Computed values

According to MACE-MPA-0 (machine-learned potential), ScBa2BiO6 (space group Fm-3m) (P4/mmm ordering, 100% unlike pairs) has a shear modulus (Hill average) of 73.87 GPa, a Young's modulus (Hill average) of 182.9 GPa, a highest zone-centre vibration of the computed cell of 688.3 cm⁻¹, an energy relative to the P4/mmm order with 33% unlike pairs of -50.31 meV/atom, a Poisson's ratio (Hill average) of 0.238 and a longitudinal speed of sound in a polycrystal of 5.628 km/s.
According to MACE-MPA-0 (machine-learned potential), NaLiSbNbS6 (space group R3) has a shear modulus (Hill average) of 10.81 GPa, a Young's modulus (Hill average) of 28.44 GPa, an elastic constant C11 of 66.91 GPa, an elastic constant C12 of 35.63 GPa, an elastic constant C13 of 6.55 GPa and an elastic constant C33 of 31.08 GPa.
At the r²SCAN+rVV10 level, boron monophosphide (BP) (space group P-6m2) shows a shear modulus (Hill average) of 46.81 GPa, a Young's modulus (Hill average) of 115.3 GPa, an elastic constant C11 of 417.4 GPa, an elastic constant C12 of 110.9 GPa and an elastic constant C13 of -1.13 GPa. Measurements on BP (F-43m) find a shear modulus of 157 GPa (polycrystal, derived from nanoindentation modulus and X-ray bulk modulus) and a Young's modulus of 324 GPa.
At the SevenNet-l3i5 (machine-learned potential) level, Co2Cu3 (space group R-3m) shows a shear modulus (Hill average) of 47.96 GPa, a Young's modulus (Hill average) of 132.4 GPa, an elastic constant C11 of 267.1 GPa, an elastic constant C12 of 149.8 GPa, an elastic constant C13 of 126.3 GPa and an elastic constant C33 of 319.5 GPa.